FeB-type titanium monoboride, (001) in-plane biaxial strain of +0.5%
functional: LDA
average volume per atom: 10.2 Å^3/atom
measured: unstrained TiB (Pnma): volume = 10.67 Å³/atom (diffraction)

dimolybdenum nitride (Mo2N) (I4_1/amd), (110) in-plane biaxial strain of -1%
functional: PET-OMat-S (machine-learned potential)
average volume per atom: 11.9 Å^3/atom
measured: unstrained Mo2N (I41/amd): volume = 11.76 Å³/atom (diffraction)

SnSi4C5 (P3m1), +3.38% shear deformation between [1-100] and [11-20]
functional: GW (G0W0 from PBE)
computed minimum direct energy gap: 3.066 eV

rock-salt caesium chloride (Fm-3m)
functional: GW (G0W0 from PBE)
computed VBM–CBM gap: 7.56 eV
measured: CsCl (Pm-3m): band gap = 8.1 eV

BaCdBiF (barium cadmium bismuth fluoride) (P4/nmm)
functional: optB88-vdW
average volume per atom: 28.0 Å^3/atom

intermetallic Cu2AuIn (F-43m)
functional: PET-MAD-S 1.6 (machine-learned potential)
average volume per atom: 15.6 Å^3/atom

GaSbSe3, two-dimensional (2D) nanosheet
functional: HSEsol
computed minimum direct energy gap: 1.525 eV

EuPt5Bi (R-3)
functional: PBE+U
unit cell dimension a: 5.493 Å
c-axis lattice parameter: 31.76 Å

Ba2ZrSnO6 (barium zirconium tin oxide) (P4/mmm)
functional: PBEsol
average volume per atom: 14.3 Å^3/atom

WGeSi (I4mm), (100) in-plane biaxial strain of +0.75%
functional: PBEsol
DOS within ~0.2 eV of E_F: 0.182 states/eV per atom
average Fermi velocity: 4.778 10⁵ m/s
strain energy: 2.241 meV per atom
avg. in-plane stress (+ = tension): 3.374 GPa

Na2TaNbO6 (sodium tantalum niobium oxide) (R3)
functional: SevenNet-0+D3(BJ) (machine-learned potential)
compression modulus: 123 GPa

intermetallic Hf2IrAgSn2 (R3m), uniaxial [1-100] strain of -0.8%
functional: SCAN
remark: doubtful
electron effective mass: 0.45 mₑ

Ni8CN (Fm-3m)
functional: MACE-MPA-0 (machine-learned potential)
average volume per atom: 10.2 Å^3/atom

Sr2PdO3 (strontium palladium oxide) (Immm)
functional: PBEsol
computed VBM–CBM gap: 0.16 eV

WSTe (P-6m2), +3.6% [11-20] uniaxial strain, lateral dimensions fixed
functional: PBE+D3(BJ)
strain energy: 14.17 meV per atom
applied uniaxial stress (σ > 0 for tension): 6.083 GPa

B2 LuIr (Pm-3m)
functional: PET-OMAD-S (machine-learned potential)
remark: without LO-TO splitting
highest Γ-point phonon frequency: 126 cm-1

wurtzite aluminium nitride (P6_3mc)
functional: r²SCAN+D3(BJ)
average volume per atom: 10.4 Å^3/atom
measured: volume = 10.43 Å³/atom (diffraction)

Pt2AgCu5 (Cmmm), -1.5% biaxial strain in the (010) plane
functional: PBE
remark: doubtful
DOS within ~0.2 eV of E_F: 0.367 states/eV per atom

silver aluminum ditelluride (AgAlTe2) (I-42d), uniaxial [100] strain of -1.5%
functional: LDA
wavenumber of the lowest-lying optical phonon at the Brillouin zone centre (negative if imaginary): 34.19 cm-1

K2RbBiCl6 (potassium rubidium bismuth chloride) (Fm-3m), pressure: 1.5 GPa
functional: optB88-vdW
computed minimum direct energy gap: 3.919 eV

Sn4SSe5Te2 (P3m1), (0001) in-plane biaxial strain of +2%
functional: PBE+D3(BJ)
remark: doubtful
strain energy: 4.966 meV per atom

Pt4Ge3Si3 (P-6m2), uniaxial [11-20] strain of +1%
functional: PBE
c-axis lattice parameter: 12.35 Å
crystallographic density D_x: 10.36 g/cm^3
mean nearest-neighbor separation: 2.527 Å
d_min(Pt–first shell): 2.477 Å
first-shell Pt bond distance (max.): 2.788 Å
mean transverse strain ε_trans: -0.421 %

InGa2P3 (indium gallium phosphide) (Cm), +2.25% [100] uniaxial strain, lateral dimensions fixed
functional: PBEsol
orientationally averaged effective hole mass (harmonic average): 0.211 mₑ
strain energy: 4.519 meV per atom
applied uniaxial stress (σ > 0 for tension): 3.047 GPa

AgAlSSe (Cc)
functional: PBE
computed VBM–CBM gap: 1.41 eV